Computed values

Within rVV10, TaMn2S6 in #12 is found to have an E_f of -0.86 eV per atom. Sn5Ge7 in Cm was studied in r²SCAN+D3(BJ)-ATM, where its E_f equals 0.06 eV per atom. Ba2SrRuSb2O6 in #164 was studied in HSE06 hybrid DFT (remark: doubtful: it includes the strain energy of another functional's geometry), where its E_f equals -1.75 eV per atom. Within r²SCAN+D3(BJ), monoclinic InVO4 in #12 is found to have an E_f of -2.26 eV per atom. TiGeTe4 in Cmc21 was studied in r²SCAN+rVV10+SOC (remark: doubtful: it includes the strain energy of another functional's geometry), where its E_f equals -0.43 eV per atom. monoclinic Cu2GeS3 was studied in HSE06 hybrid DFT, where its E_f equals -0.43 eV per atom. In experiments on it, the formation enthalpy is -213.7 kJ/mol (298 K, EMF with Cu4RbCl3I2 solid electrolyte). Hg3STe2 in #44 was studied in vdW-DF-cx (remark: doubtful: it includes the strain energy of another functional's geometry), where its E_f equals -0.09 eV per atom. Within r2SCAN meta-GGA, Ti4SiC2As in #187 is found to have an E_f of -0.96 eV per atom. Cu2In2S3Te in #5 was studied in GGA-PBEsol, where its E_f equals -0.42 eV per atom. Within HSE06 hybrid DFT, Cd5ZnS5Se in #8 (remark: doubtful: it includes the strain energy of another functional's geometry) is found to have an E_f of -0.80 eV per atom. Within PET-OMAD-S (machine-learned potential), RhPt4 in R-3m is found to have an E_f of -0.01 eV per atom. Within DFT-LDA, HfVS2Te2 in P2/m (remark: doubtful: it includes the strain energy of another functional's geometry) is found to have an E_f of -0.87 eV per atom. Within r²SCAN+rVV10, Pb2Ti3O8 in #12 is found to have an E_f of -2.75 eV per atom. LaAg2Zn in #166 was studied in r2SCAN meta-GGA, where its E_f equals -0.23 eV per atom. Within BEEF-vdW, Sr2AgPdNi7Au in #187 (remark: doubtful: it includes the strain energy of another functional's geometry) is found to have an E_f of -0.07 eV per atom. HfNbTaTiC4 in #2 was studied in GGA-PBEsol, where its E_f equals -0.84 eV per atom. Sn2Ge2Si3C in #6 was studied in SevenNet-l3i5 (machine-learned potential), where its E_f equals 0.36 eV per atom. Pd4NiPt4 in I4/mmm was studied in PET-OMat-S (machine-learned potential), where its E_f equals -0.04 eV per atom. MgHfBi in #129 was studied in DFT-LDA (remark: doubtful: it includes the strain energy of another functional's geometry), where its E_f equals -0.29 eV per atom. Within SOGGA, TaNb2Ag6 in #166 is found to have an E_f of 0.21 eV per atom. Within GGA-PBEsol, Ti4Nb3 in I4/mmm is found to have an E_f of 0.04 eV per atom. ErCo2Si2 in #139 was studied in r2SCAN meta-GGA (remark: doubtful: it includes the strain energy of another functional's geometry), where its E_f equals -0.74 eV per atom. Within DFT-LDA, MoNi5 in P-62m (remark: doubtful: it includes the strain energy of another functional's geometry) is found to have an E_f of -0.07 eV per atom. KAg3ZrS4 in #215 was studied in GGA-PBEsol, where its E_f equals -0.79 eV per atom. Within r²SCAN+rVV10, SnPtTe2S2 in #2 is found to have an E_f of -0.39 eV per atom. Within r2SCAN meta-GGA, GdNiAl in #189 (remark: doubtful: it includes the strain energy of another functional's geometry) is found to have an E_f of -0.55 eV per atom. K2CuAgHf2S6 in #38 was studied in r2SCAN meta-GGA, where its E_f equals -1.41 eV per atom. W4Ni9 in #166 was studied in GAM (remark: doubtful: it includes the strain energy of another functional's geometry), where its E_f equals 0.06 eV per atom. Sr2Bi2O5 in Pnma was studied in DFT-LDA (remark: doubtful: it includes the strain energy of another functional's geometry), where its E_f equals -2.21 eV per atom. Within HSE06+D3(BJ), HfZrCl4Br4 in #3 is found to have an E_f of -1.89 eV per atom. Within MACE-MPA-0 (machine-learned potential), Ti2IrO5 in #12 is found to have an E_f of -2.24 eV per atom. InAsS3 in Immm was studied in revTPSS (remark: doubtful: it includes the strain energy of another functional's geometry), where its E_f equals -0.02 eV per atom.